Simulation summary

With PBEsol, we obtain for MoPt<sub>2</sub> (space group Immm, #71) ((100)-plane biaxial strain: +1.6%) a DOS within ~0.2 eV of E<sub>F</sub> of 0.629 states/eV per atom, a Fermi velocity averaged over the Fermi surface of 5.189 10⁵ m/s, an energy relative to the unstrained structure of 13.63 meV per atom and a ⟨σ<sub>∥</sub>⟩ (tension positive) of 8.990 GPa. Calculations on BaNiSn<sub>2</sub> (space group R-3m, #166) with LDA yield a DOS within ~0.2 eV of E<sub>F</sub> of 0.447 states/eV per atom and a Fermi velocity averaged over the Fermi surface of 5.634 10⁵ m/s. With BEEF-vdW, we obtain for Ca<sub>2</sub>PbSb<sub>2</sub> (space group Immm, #71) a DOS within ~0.2 eV of E<sub>F</sub> of 0.403 states/eV per atom. Calculations on SrPt3In2 (space group P6/mmm) (on the lattice of SrPt3Al2) with mBEEF (remark: doubtful) yield a DOS within ~0.2 eV of E<sub>F</sub> of 0.270 states/eV per atom. With PBEsol+SOC, we obtain for Mn2AlB2 MAB phase (space group Cmmm) a DOS within ~0.2 eV of E<sub>F</sub> of 0.545 states/eV per atom, a maximum local spin moment of 0.421 μ_B and a highest atom-resolved orbital moment m<sub>L</sub> in absolute value of 0.003 μ_B. Experiment gives Mn2AlB2 (Cmmm) an ordered moment of 0.71 μB (for Mn, 1.6 K, neutron powder diffraction). With WC, we obtain for LaIrZn (space group P-6m2, #187) a DOS within ~0.2 eV of E<sub>F</sub> of 0.499 states/eV per atom. Calculations on Ti<sub>3</sub>Ru<sub>5</sub> (space group P-6m2, #187) (lattice fixed to that of Mo<sub>3</sub>Ru<sub>5</sub>) with rev-vdW-DF2 yield a DOS within ~0.2 eV of E<sub>F</sub> of 1.145 states/eV per atom. With HSE06, we obtain for Pt<sub>4</sub>CuAl<sub>3</sub> (space group P4/mmm, #123) a DOS within ~0.2 eV of E<sub>F</sub> of 0.201 states/eV per atom. With LDA, we obtain for Nb<sub>5</sub>Ga (space group P2/m, #10) a DOS within ~0.2 eV of E<sub>F</sub> of 0.882 states/eV per atom. With HSE06, we obtain for RhPd<sub>5</sub> (space group P4/mmm, #123) ((100)-plane biaxial strain: -1%) a DOS within ~0.2 eV of E<sub>F</sub> of 1.034 states/eV per atom, an energy relative to the unstrained structure of 2.634 meV per atom and a ⟨σ<sub>∥</sub>⟩ (tension positive) of -2.608 GPa. With HISS+SOC, we obtain for Cu2VTeS3 (space group Cm) (+0.75% biaxial strain in the (001) plane) a DOS within ~0.2 eV of E<sub>F</sub> of 0.397 states/eV per atom. Calculations on MgNi<sub>2</sub>Sb (space group Fm-3m, #225) with r2SCAN+SOC yield a DOS within ~0.2 eV of E<sub>F</sub> of 0.399 states/eV per atom. With r2SCAN, we obtain for A15 V3Ga (space group Pm-3n) (+3.6% shear strain between [110] and [001]) a DOS within ~0.2 eV of E<sub>F</sub> of 1.623 states/eV per atom, an energy relative to the unstrained structure of 0.721 meV per atom and a tangential stress of 0.588 GPa. Calculations on TiB<sub>3</sub> (space group C2/m, #12) with r2SCAN yield a DOS within ~0.2 eV of E<sub>F</sub> of 0.191 states/eV per atom. Calculations on Ta<sub>2</sub>TiWSi<sub>4</sub> (space group Pmm2, #25) with OFR2 yield a DOS within ~0.2 eV of E<sub>F</sub> of 0.426 states/eV per atom. Calculations on La<sub>2</sub>Rh (space group P-3m1, #164) with SCAN yield a DOS within ~0.2 eV of E<sub>F</sub> of 0.835 states/eV per atom and a Fermi velocity averaged over the Fermi surface of 4.037 10⁵ m/s. With r2SCAN, we obtain for W<sub>2</sub>MoGeC<sub>4</sub> (space group P3m1, #156) ((11-20)-plane biaxial strain: +0.5%) a DOS within ~0.2 eV of E<sub>F</sub> of 0.480 states/eV per atom, an energy relative to the unstrained structure of 0.649 meV per atom and a ⟨σ<sub>∥</sub>⟩ (tension positive) of 1.726 GPa. With vdW-DF3-opt1, we obtain for CsCo2P2 (space group I4/mmm) a DOS within ~0.2 eV of E<sub>F</sub> of 0.443 states/eV per atom. With r2SCAN, we obtain for MnGa<sub>4</sub> (space group Pnnm, #58) (remark: not the ground state; doubtful: it relaxed to a cell whose proportions differ from the given one's by over 8%) a DOS within ~0.2 eV of E<sub>F</sub> of 0.303 states/eV per atom, a near-E<sub>F</sub> spin polarization of -4.63 % and a maximum local spin moment of 4.030 μ_B. When MnGa4 (cubic PtHg4 type, Im-3m) is measured, the ordered moment is 0.8 μB (for Mn, 1.5 K, neutron powder diffraction). Calculations on Y2Ru2Zn (space group Immm) (+2.4% shear strain between [010] and [100]) with LDA yield a DOS within ~0.2 eV of E<sub>F</sub> of 0.804 states/eV per atom, an energy relative to the unstrained structure of 1.524 meV per atom and a tangential stress of 1.115 GPa. With MS2, we obtain for TiRuAl<sub>2</sub> (space group P4/mmm, #123) a DOS within ~0.2 eV of E<sub>F</sub> of 0.774 states/eV per atom and a Fermi velocity averaged over the Fermi surface of 3.471 10⁵ m/s. With LDA, we obtain for Mg<sub>4</sub>RhCu<sub>3</sub> (space group P4/mmm, #123) a DOS within ~0.2 eV of E<sub>F</sub> of 0.415 states/eV per atom. Calculations on Ti<sub>5</sub>Pd (space group Cmmm, #65) (uniaxial strain ∥ [100]: +3%) with HSE06 yield a DOS within ~0.2 eV of E<sub>F</sub> of 0.910 states/eV per atom, an energy relative to the unstrained structure of 5.272 meV per atom and a uniaxial stress σ (positive in tension) of 1.500 GPa. Calculations on Rh2ZnAl (space group Fm-3m) (+2% uniaxial strain along [001]) with HSE06 yield a DOS within ~0.2 eV of E<sub>F</sub> of 0.219 states/eV per atom, a Fermi velocity averaged over the Fermi surface of 9.977 10⁵ m/s, an energy relative to the unstrained structure of 3.779 meV per atom and a uniaxial stress σ (positive in tension) of 4.492 GPa.